{"compound": "AgY₂Cd", "space_group": "P4/mmm, no. 123", "system": "biaxially strained by +1.2% in the (001) plane", "method": "mBEEF", "volume [Å³ per atom]": 25}
{"compound": "Al₃InN₂As₂", "space_group": "P3m1, no. 156", "method": "HSE12s", "volume [Å³ per atom]": 17}
{"compound": "IrSnNb₆", "space_group": "Pm3̄, no. 200", "method": "PBEsol", "volume [Å³ per atom]": 17}
{"compound": "Al6N2P3As", "space_group": "P3m1", "method": "r2SCAN+SOC", "volume [Å³ per atom]": 17}
{"compound": "MoVTa₂C₄", "space_group": "R3m, no. 160", "method": "BEEF-vdW", "volume [Å³ per atom]": 11}
{"compound": "AgYSSe", "space_group": "R3̄m, no. 166", "method": "PBEsol", "volume [Å³ per atom]": 22}
{"compound": "wurtzite-derived MoZn₃N₄", "method": "PBEsol", "volume [Å³ per atom]": 12, "expt.": "volume 12.33 Å³/atom (295 K, diffraction)"}
{"compound": "ordered Ga₀.₅Al₀.₅As", "space_group": "Pmm2, no. 25", "method": "PET-MAD-S 1.6 (machine-learned potential)", "volume [Å³ per atom]": 23}
{"compound": "Mo₂CrK₃O₆", "space_group": "C2/m, no. 12", "method": "r²SCAN", "remark": "not the ground state; doubtful: the cell isn't fully relaxed", "volume [Å³ per atom]": 13}
{"compound": "Pt₂TaSSe₅", "space_group": "P3m1, no. 156", "system": "biaxially strained by +1.6% in the (0001) plane", "method": "rVV10", "volume [Å³ per atom]": 22}
{"compound": "RuRhSn4", "space_group": "I422", "method": "HSE06", "volume [Å³ per atom]": 19}
{"compound": "Li2SrOsO6", "space_group": "Fm-3m", "method": "HSE06", "volume [Å³ per atom]": 15}
{"compound": "AgPd₆Pt", "space_group": "Fm3̄m, no. 225", "method": "WC", "volume [Å³ per atom]": 15}
{"compound": "GaInZnSe₄", "space_group": "I4̄, no. 82", "method": "r2SCAN+D3(BJ)-ATM", "volume [Å³ per atom]": 25}
{"compound": "PtK₄P₂S₈", "space_group": "P1̄, no. 2", "method": "MACE-MPA-0+D3(BJ) (machine-learned potential)", "volume [Å³ per atom]": 25}
{"compound": "Heusler AlRu₂Nb", "system": "uniaxial strain ε = -1.6% along [001]", "method": "rMS-RPBEl", "volume [Å³ per atom]": 14, "expt.": "unstrained AlRu2Nb (Fm-3m): volume 14.43 Å³/atom (diffraction)"}
{"compound": "AlWSrBaO₆", "space_group": "F4̄3m, no. 216", "method": "PET-MAD-S 1.6 (machine-learned potential)", "volume [Å³ per atom]": 12}
{"compound": "LiZn2GaS4", "space_group": "I-42m", "system": "at 10 GPa", "method": "MACE-MPA-0 (machine-learned potential)", "volume [Å³ per atom]": 18}
{"compound": "W₃Ta₄", "space_group": "I4/mmm, no. 139", "method": "EAM (force field)", "volume [Å³ per atom]": 17}
{"compound": "ordered MgAs₀.₅P₃.₅", "space_group": "P1, no. 1", "system": "biaxially strained by -2% in the (001) plane", "method": "r2SCAN+D3(BJ)", "volume [Å³ per atom]": 19}
{"compound": "AuKCsP", "space_group": "P2₁/m, no. 11", "method": "PBEsol", "volume [Å³ per atom]": 30}
{"compound": "RhCo₄Ta₃", "space_group": "Cmmm, no. 65", "method": "r²SCAN", "volume [Å³ per atom]": 13}
{"compound": "ordered Mg₀.₅Zn₀.₅O", "space_group": "P4̄m2, no. 115", "method": "BLYP", "volume [Å³ per atom]": 13}
{"compound": "Fe₃V", "space_group": "Pm3̄m, no. 221", "method": "CHGNet 0.3.0 (machine-learned potential)", "volume [Å³ per atom]": 11}